| compound | space group | system | lab value | functional | result |
|---|---|---|---|---|---|
| trigonal ordered In0.5Ga0.5N | P3m1 | - | In0.5Ga0.5N (alloy, wurtzite, P63mc): band gap = 1.75 eV (film, 295 K, optical absorption) | HSEsol | calculated minimum direct band gap 1.276 eV |
| monoclinic PtPd5Ge2Si | Pm | - | - | WC | mean density of states in a window of roughly ±0.2 eV centred on EF 0.222 states/eV per atom |
| monoclinic AgCuAl | C2/m | +3% biaxial strain in the (001) plane | - | PBEsol | mean density of states in a window of roughly ±0.2 eV centred on EF 0.240 states/eV per atom; mean in-plane normal stress in the tension-positive convention -0.038 GPa |
| rhombohedral Ca2N | R-3m | - | volume = 24.02 Å³/atom (298 K, diffraction) | vdW-DF-cx | volume 23.0 Å³ per atom |
| PbBi2Se4 | - | sheet, +2% uniaxial strain in its plane, at right angles to a shortest lattice vector | - | r2SCAN | harmonic average of the effective mass of holes over crystal directions 0.848 m_e; strain energy 2.243 meV/atom; 2D uniaxial stress σ (positive in tension) 1.700 N/m |
| Ba3SrTa2O9 | P63/mmc | -2.4% biaxial strain in the (10-10) plane | - | PBEsol | harmonic average of the effective mass of holes over crystal directions 2.691 m_e; strain energy 10.08 meV/atom; mean in-plane normal stress in the tension-positive convention -3.957 GPa |
| monoclinic AgGaSeTe | Cm | -1.6% uniaxial strain along [001] | - | r²SCAN+rVV10 | mean density of states in a window of roughly ±0.2 eV centred on EF 0.353 states/eV per atom; average vF 6.750 10⁵ m/s |
| tetragonal KCoF3 | P4/mmm | - | ordered moment = 3.33 μB (powder, for Co, neutron diffraction) | HSEsol | maximum atom-resolved spin moment 2.769 Bohr magnetons |
| Co3Cu3Sn2 | Amm2 | - | - | SevenNet-l3i5 (machine-learned potential) | volume 13.6 Å³ per atom |
| cubic RbPbBr3 | - | - | - | PBE+D3(BJ) | lowest optical phonon frequency at Γ (imaginary shown as negative) -27.45 cm^-1 |
| cubic ordered Ge0.5Si0.5O2 | F-43m | on the lattice of SnSiO4 | - | PBE | calculated minimum direct band gap 1.770 eV |
| bct Sn | I4/mmm | -2.4% uniaxial strain along [100] | - | GFN1-xTB (tight binding) | strain energy -4.106 meV/atom; uniaxial tensile stress (negative in compression) 2.343 GPa |